r²SCAN+rVV10 run on Cs₂InBTe₅ (#9) finished: bulk modulus B = 14 GPa
r²SCAN run on La₄Sc₄PS₁₀Cl (#1) finished: bulk modulus B = 75 GPa
r²SCAN+rVV10 run on AsSe₂ (#12) finished: bulk modulus B = 30 GPa
r²SCAN+rVV10 run on Bi₃InS₆ (#11) finished: bulk modulus B = 47 GPa
r²SCAN+rVV10 run on In₂SbP (#122) finished: bulk modulus B = 57 GPa
r²SCAN+U+rVV10 run on iron monoxide (#139) finished: bulk modulus B = 163 GPa [observed: FeO (wustite, Fm-3m): bulk modulus 153 GPa (isothermal)]
r²SCAN run on tantalum(III) nitride (#38) finished: bulk modulus B = 337 GPa [observed: TaN (P-6m2): bulk modulus 369 GPa (powder, synchrotron XRD in a diamond anvil cell to 41 GPa)]
r²SCAN run on YbPtGaAl (#62) finished: bulk modulus B = 88 GPa
r²SCAN+U run on MnTe2 (P-3m1) finished: bulk modulus B = 28 GPa [observed: MnTe2 (Pa-3): bulk modulus 34.6 GPa (high-pressure neutron powder diffraction)]
r²SCAN+U run on AlIrV₂O₈ (#12) finished: bulk modulus B = 116 GPa
r²SCAN run on La3YSi4O14 (P1) finished: bulk modulus B = 104 GPa
r²SCAN run on Th₂CuAu₃ (#191) finished: bulk modulus B = 115 GPa